Relaxed structures from a DFT study of interstitial Ag in InSb (F-43m)

They can include metastable forms and reference structures, such as a clean host or a free molecule. Learned potentials proposed many of the starting structures, and made any amorphous part.

A periodic cell (1 Ag, 27 In and 27 Sb atoms, net moment 1 μB), relaxed in HSE06:
55
Lattice="9.7811 0 -9.7811 0 9.7811 -9.7811 9.7811 9.7811 0" pbc="T T T"
Sb 11.411 11.394 -17.957
Sb 14.672 14.66 -17.948
Sb 17.923 17.921 -17.935
Sb 11.407 8.142 -14.68
Sb 8.126 11.392 -14.669
Sb 14.671 11.405 -14.688
Sb 11.341 14.604 -14.748
Sb 17.926 14.664 -14.687
Sb 14.685 17.942 -14.704
In 9.781 9.776 -13.054
In 13.035 13.02 -13.054
Ag 13.003 16.241 -13.054
In 16.309 16.293 -13.042
Sb 11.405 4.879 -11.422
Sb 14.666 8.142 -11.421
Sb 8.148 8.153 -11.419
Sb 4.879 11.394 -11.424
Sb 11.403 11.404 -11.416
Sb 17.929 11.408 -11.433
Sb 14.717 14.626 -11.369
Sb 8.143 14.661 -11.417
Sb 11.369 17.954 -11.388
In 9.785 6.52 -9.798
In 6.514 9.776 -9.789
In 13.041 9.775 -9.793
In 19.493 9.793 -9.755
In 9.771 13.031 -9.791
In 13.037 16.293 -9.781
In 6.557 3.191 -9.74
Sb 8.137 4.916 -8.164
Sb 4.881 8.15 -8.16
Sb 11.404 8.152 -8.163
Sb 8.143 11.405 -8.162
Sb 11.397 14.662 -8.162
Sb 14.652 11.404 -8.148
In 9.702 3.178 -6.597
In 16.321 9.785 -6.573
In 6.502 6.523 -6.519
In 13.024 6.5 -6.549
In 3.249 9.776 -6.527
In 9.77 9.776 -6.536
In 6.517 13.035 -6.533
In 13.026 13.038 -6.526
In 9.776 16.298 -6.53
Sb 4.88 4.88 -4.898
Sb 8.141 8.153 -4.902
Sb 11.401 11.398 -4.901
In 6.509 3.253 -3.263
In 3.254 6.511 -3.267
In 9.76 6.504 -3.284
In 6.509 9.776 -3.267
In 13.027 9.759 -3.27
In 9.776 13.036 -3.276
In 3.258 3.251 -0.013
In 6.519 6.517 -0.009

A periodic cell (1 Ag, 27 In and 27 Sb atoms, charge -1), relaxed in HSE06:
55
Lattice="9.7811 0 -9.7811 0 9.7811 -9.7811 9.7811 9.7811 0" pbc="T T T"
In 16.315 16.326 -19.529
Sb 11.407 11.319 -18.048
Sb 17.997 17.957 -17.956
Sb 14.673 14.675 -17.937
In 9.767 6.539 -16.278
In 13.046 9.812 -16.314
Sb 11.308 14.508 -14.794
Sb 11.429 8.17 -14.67
Sb 8.122 11.39 -14.685
Sb 14.699 11.41 -14.674
Sb 17.909 14.689 -14.66
Sb 14.696 17.942 -14.739
Ag 13.184 16.037 -13.244
In 9.787 9.803 -13.051
In 9.773 16.209 -13.119
In 9.778 3.284 -13.045
In 6.485 6.526 -13.011
In 13.069 6.56 -13.024
In 16.337 9.817 -13.025
In 6.542 13.048 -13.039
In 13.043 13.013 -13.043
Sb 11.573 17.782 -11.566
Sb 11.432 4.904 -11.419
Sb 8.155 8.16 -11.421
Sb 14.701 8.187 -11.391
Sb 4.907 11.411 -11.422
Sb 11.407 11.416 -11.389
Sb 18.028 11.383 -11.392
Sb 8.146 14.685 -11.391
Sb 14.756 14.584 -11.321
In 9.862 19.361 -9.941
In 9.799 6.537 -9.792
In 6.538 9.787 -9.779
In 13.063 9.812 -9.762
In 3.268 13.033 -9.785
In 9.784 13.058 -9.776
In 6.611 3.144 -9.745
In 3.324 6.472 -9.745
Sb 8.158 4.921 -8.165
Sb 11.422 8.167 -8.15
Sb 4.911 8.16 -8.141
Sb 8.161 11.425 -8.147
Sb 14.681 11.436 -8.114
Sb 11.403 14.686 -8.127
In 9.704 3.089 -6.681
In 16.346 9.752 -6.61
In 3.262 3.286 -6.502
In 6.543 6.536 -6.505
In 12.982 6.467 -6.526
In 9.782 9.783 -6.529
In 6.521 13.05 -6.528
Sb 4.906 4.91 -4.876
Sb 8.173 8.168 -4.876
Sb 11.406 11.428 -4.894
In 3.314 0.011 -3.325

A periodic cell (1 Ag, 27 In and 27 Sb atoms, net moment 1 μB), relaxed in HSE06 with forces of up to 0.12 eV/Å left:
55
Lattice="9.7811 0 -9.7811 0 9.7811 -9.7811 9.7811 9.7811 0" pbc="T T T"
Sb 11.434 11.364 -17.986
Sb 17.979 17.911 -17.974
Sb 14.675 14.668 -17.937
Sb 11.328 14.588 -14.758
Sb 11.422 8.148 -14.676
Sb 8.142 11.388 -14.682
Sb 14.683 11.416 -14.675
Sb 17.932 14.671 -14.671
Sb 14.731 17.965 -14.736
Ag 13.174 16.111 -13.192
In 9.794 9.782 -13.053
In 6.527 13.03 -13.052
In 13.082 19.547 -13.078
In 6.534 6.524 -13.027
In 13.041 13.028 -13.039
Sb 11.478 17.869 -11.463
Sb 11.426 4.884 -11.422
Sb 14.684 8.15 -11.418
Sb 8.164 8.161 -11.411
Sb 4.903 11.399 -11.421
Sb 11.408 11.41 -11.406
Sb 17.992 11.372 -11.43
Sb 8.147 14.656 -11.412
Sb 14.756 14.603 -11.335
In 3.305 6.485 -9.753
In 9.805 6.524 -9.799
In 6.535 9.786 -9.778
In 13.058 9.784 -9.793
In 3.276 13.034 -9.793
In 9.786 13.043 -9.778
In 6.525 16.295 -9.786
In 9.822 19.489 -9.831
In 6.622 3.155 -9.745
Sb 8.163 4.913 -8.166
Sb 11.416 8.165 -8.162
Sb 14.678 11.409 -8.153
Sb 4.907 8.157 -8.147
Sb 8.157 11.417 -8.148
Sb 11.416 14.662 -8.142
In 9.726 3.144 -6.628
In 16.378 9.78 -6.625
In 3.274 3.257 -6.52
In 0.005 6.517 -6.516
In 6.529 6.521 -6.518
In 13.021 6.509 -6.54
In 3.271 9.783 -6.518
In 9.788 9.785 -6.527
In 6.525 13.046 -6.524
Sb 4.902 4.887 -4.894
Sb 8.158 8.159 -4.898
Sb 11.426 11.404 -4.897
In 0.015 3.26 -3.275
In 3.273 6.521 -3.265
In 9.76 6.483 -3.294
In 6.528 9.786 -3.264

A periodic cell (1 Ag, 27 In and 27 Sb atoms, charge +1), relaxed in DD-RSH-CAM:
55
Lattice="9.7811 0 -9.7811 0 9.7811 -9.7811 9.7811 9.7811 0" pbc="T T T"
Sb 11.429 11.394 -17.944
Sb 14.673 14.652 -17.946
Sb 17.918 17.897 -17.938
Sb 11.407 8.13 -14.678
Sb 14.672 11.399 -14.694
Sb 11.349 14.604 -14.746
Sb 17.924 14.66 -14.688
Sb 14.691 17.956 -14.71
Sb 8.138 11.393 -14.646
In 13.036 12.998 -13.056
Ag 13 16.243 -13.055
In 6.55 6.514 -13.042
In 9.793 9.758 -13.047
Sb 17.918 11.4 -11.454
Sb 11.404 4.877 -11.423
Sb 14.662 8.128 -11.426
Sb 8.149 8.156 -11.409
Sb 4.887 11.407 -11.415
Sb 11.402 11.398 -11.415
Sb 14.713 14.617 -11.373
Sb 8.149 14.655 -11.418
Sb 11.361 17.966 -11.384
In 3.252 6.511 -9.757
In 9.792 6.52 -9.805
In 6.512 9.779 -9.788
In 13.036 9.755 -9.806
In 9.772 13.023 -9.791
In 9.71 0.044 -9.737
In 6.579 3.188 -9.718
Sb 8.139 4.927 -8.162
Sb 4.886 8.153 -8.16
Sb 11.396 8.154 -8.164
Sb 8.138 11.406 -8.166
Sb 14.632 11.396 -8.159
Sb 11.393 14.654 -8.164
In 6.557 0.039 -6.573
In 9.69 3.176 -6.606
In 13.031 6.506 -6.57
In 6.495 6.526 -6.513
In 3.253 9.758 -6.515
In 9.768 9.784 -6.541
In 6.52 13.032 -6.532
In 13.028 13.046 -6.523
In 9.783 16.288 -6.523
Sb 4.88 4.88 -4.9
Sb 8.141 8.157 -4.912
Sb 11.39 11.41 -4.913
In 3.244 0.031 -3.271
In 6.502 3.264 -3.262
In 3.252 6.501 -3.269
In 9.742 6.51 -3.283
In 6.496 9.757 -3.274
In 9.78 13.044 -3.276
In 3.256 3.26 -0.016
In 6.51 6.503 -0.021

A periodic cell (1 Ag, 27 In and 27 Sb atoms, net moment 1 μB), relaxed in DD-RSH-CAM:
55
Lattice="9.7811 0 -9.7811 0 9.7811 -9.7811 9.7811 9.7811 0" pbc="T T T"
Sb 11.415 11.395 -17.957
Sb 14.673 14.66 -17.949
Sb 17.924 17.917 -17.934
Sb 11.339 14.6 -14.751
Sb 11.408 8.142 -14.679
Sb 8.126 11.392 -14.665
Sb 14.672 11.405 -14.689
Sb 17.926 14.663 -14.687
Sb 14.689 17.945 -14.709
In 9.782 9.776 -13.053
In 13.035 13.016 -13.055
Ag 13.003 16.241 -13.054
In 6.53 6.512 -13.042
Sb 11.406 4.879 -11.422
Sb 14.665 8.141 -11.421
Sb 8.148 8.153 -11.418
Sb 4.88 11.394 -11.423
Sb 11.403 11.404 -11.415
Sb 17.928 11.408 -11.437
Sb 14.72 14.621 -11.366
Sb 8.143 14.661 -11.416
Sb 11.364 17.957 -11.384
In 9.786 6.521 -9.8
In 6.514 9.776 -9.788
In 13.04 9.774 -9.795
In 19.49 9.797 -9.752
In 9.77 13.03 -9.791
In 13.037 16.293 -9.779
In 6.562 3.188 -9.736
Sb 8.137 4.922 -8.164
Sb 4.882 8.151 -8.16
Sb 11.404 8.153 -8.163
Sb 8.143 11.405 -8.162
Sb 11.396 14.661 -8.163
Sb 14.648 11.404 -8.148
In 9.697 3.175 -6.601
In 13.023 6.498 -6.553
In 16.324 9.789 -6.575
In 6.501 6.524 -6.518
In 3.25 9.775 -6.526
In 9.769 9.775 -6.537
In 6.517 13.035 -6.534
In 13.025 13.039 -6.525
In 9.778 16.297 -6.528
Sb 4.88 4.88 -4.897
Sb 8.141 8.154 -4.902
Sb 11.4 11.397 -4.902
In 6.508 3.254 -3.262
In 3.254 6.51 -3.267
In 9.757 6.503 -3.285
In 6.507 9.774 -3.268
In 13.027 9.762 -3.27
In 9.778 13.038 -3.277
In 3.259 3.251 -0.014
In 6.517 6.516 -0.011

A periodic cell (1 Ag, 27 In and 27 Sb atoms, charge -1), relaxed in DD-RSH-CAM with forces of up to 0.16 eV/Å left:
55
Lattice="9.7811 0 -9.7811 0 9.7811 -9.7811 9.7811 9.7811 0" pbc="T T T"
In 16.322 16.32 -19.556
Sb 11.438 11.356 -18.011
Sb 14.685 14.664 -17.964
Sb 17.964 17.945 -17.933
In 16.299 13.054 -16.309
Sb 11.348 14.529 -14.786
Sb 14.726 17.915 -14.751
Sb 11.427 8.168 -14.67
Sb 8.132 11.406 -14.668
Sb 14.703 11.393 -14.688
Sb 17.951 14.671 -14.685
Ag 13.12 16.114 -13.156
In 9.794 16.23 -13.111
In 13.082 19.486 -13.082
In 6.538 6.508 -13.032
In 13.067 6.557 -13.03
In 9.78 9.795 -13.049
In 6.53 13.049 -13.034
In 13.045 12.978 -13.046
Sb 11.436 4.901 -11.422
Sb 8.155 8.158 -11.414
Sb 14.7 8.184 -11.399
Sb 4.9 11.379 -11.443
Sb 11.404 11.404 -11.386
Sb 17.996 11.41 -11.425
Sb 14.774 14.569 -11.359
Sb 8.16 14.68 -11.407
Sb 11.435 17.882 -11.44
In 9.797 6.529 -9.799
In 6.533 9.789 -9.774
In 13.066 9.805 -9.761
In 3.282 13.022 -9.814
In 9.776 13.048 -9.777
In 13.099 16.254 -9.806
In 9.774 19.484 -9.835
In 6.608 3.164 -9.732
Sb 8.166 4.928 -8.157
Sb 4.904 8.136 -8.166
Sb 11.417 8.163 -8.158
Sb 11.42 14.679 -8.161
Sb 8.159 11.419 -8.14
Sb 14.672 11.441 -8.119
In 9.716 3.12 -6.651
In 13.005 6.473 -6.562
In 16.34 9.787 -6.589
In 3.252 3.283 -6.505
In 0.017 6.537 -6.523
In 6.531 6.532 -6.513
In 3.274 9.781 -6.542
In 9.787 9.784 -6.524
Sb 4.9 4.906 -4.879
Sb 8.176 8.15 -4.888
Sb 11.44 11.388 -4.886
In 0.032 3.267 -3.281
In 6.559 9.797 -3.26

A periodic cell (1 Ag, 27 In and 27 Sb atoms, net moment 1 μB), relaxed in DD-RSH-CAM with forces of up to 0.15 eV/Å left:
55
Lattice="9.7811 0 -9.7811 0 9.7811 -9.7811 9.7811 9.7811 0" pbc="T T T"
Sb 11.438 11.364 -17.987
Sb 17.98 17.907 -17.975
Sb 14.675 14.669 -17.937
Sb 11.326 14.582 -14.762
Sb 11.423 8.148 -14.676
Sb 8.142 11.388 -14.679
Sb 14.684 11.417 -14.675
Sb 17.931 14.671 -14.671
Sb 14.736 17.966 -14.743
Ag 13.172 16.114 -13.191
In 9.794 9.781 -13.052
In 6.526 13.031 -13.051
In 13.082 19.548 -13.078
In 6.537 6.525 -13.025
In 13.04 13.024 -13.038
Sb 11.473 17.871 -11.458
Sb 11.427 4.884 -11.422
Sb 14.684 8.15 -11.418
Sb 8.165 8.162 -11.41
Sb 4.903 11.399 -11.42
Sb 11.407 11.409 -11.405
Sb 17.993 11.371 -11.433
Sb 8.147 14.656 -11.411
Sb 14.76 14.597 -11.333
In 3.306 6.485 -9.751
In 9.807 6.525 -9.8
In 6.536 9.786 -9.777
In 13.058 9.783 -9.794
In 3.277 13.035 -9.794
In 9.785 13.042 -9.778
In 6.523 16.294 -9.787
In 9.821 19.492 -9.829
In 6.627 3.152 -9.741
Sb 8.164 4.919 -8.165
Sb 11.415 8.166 -8.163
Sb 14.675 11.41 -8.153
Sb 4.908 8.158 -8.146
Sb 8.158 11.417 -8.148
Sb 11.415 14.662 -8.142
In 9.721 3.141 -6.633
In 16.381 9.784 -6.629
In 3.273 3.259 -6.518
In 0.007 6.517 -6.514
In 6.528 6.522 -6.516
In 13.019 6.509 -6.544
In 3.272 9.783 -6.516
In 9.787 9.785 -6.527
In 6.525 13.046 -6.526
Sb 4.902 4.888 -4.894
Sb 8.158 8.16 -4.898
Sb 11.425 11.404 -4.897
In 0.016 3.262 -3.276
In 3.273 6.521 -3.265
In 9.757 6.482 -3.295
In 6.526 9.785 -3.265

A periodic cell (27 In and 27 Sb atoms), relaxed in DD-RSH-CAM:
54
Lattice="9.7811 0 -9.7811 0 9.7811 -9.7811 9.7811 9.7811 0" pbc="T T T"
Sb 11.408 11.384 -17.963
Sb 14.664 14.664 -17.94
Sb 17.934 17.923 -17.936
In 9.784 6.522 -16.295
In 16.297 13.043 -16.303
In 16.294 19.548 -16.305
Sb 11.412 8.154 -14.67
Sb 8.138 11.401 -14.678
Sb 14.669 11.408 -14.675
Sb 11.399 14.643 -14.693
Sb 17.932 14.67 -14.674
Sb 14.668 17.915 -14.678
In 9.782 16.278 -13.058
In 13.049 19.557 -13.051
In 13.049 6.539 -13.031
In 9.779 9.784 -13.042
In 16.307 9.79 -13.04
In 13.037 13.041 -13.041
In 16.301 16.296 -13.038
Sb 11.417 4.894 -11.416
Sb 8.15 8.151 -11.413
Sb 14.679 8.164 -11.403
Sb 4.896 11.404 -11.416
Sb 11.405 11.412 -11.406
Sb 17.949 11.407 -11.413
Sb 8.147 14.67 -11.41
Sb 14.681 14.654 -11.41
Sb 11.429 17.898 -11.437
In 6.535 3.246 -9.775
In 9.787 6.523 -9.786
In 16.298 6.517 -9.779
In 6.523 9.777 -9.777
In 13.043 9.791 -9.774
In 9.774 13.04 -9.774
In 13.053 16.285 -9.78
In 9.79 19.521 -9.811
Sb 8.149 4.894 -8.155
Sb 4.891 8.146 -8.151
Sb 11.411 8.153 -8.152
Sb 8.145 11.409 -8.148
Sb 14.671 11.418 -8.14
Sb 11.407 14.671 -8.149
In 9.767 3.222 -6.556
In 3.257 3.271 -6.511
In 6.521 6.521 -6.513
In 13.031 6.508 -6.522
In 3.259 9.779 -6.525
In 9.778 9.78 -6.522
Sb 4.888 4.897 -4.883
Sb 8.152 8.151 -4.888
Sb 11.411 11.409 -4.894
In 0.008 3.265 -3.265
In 6.521 3.263 -3.261
In 3.26 3.252 -0.011
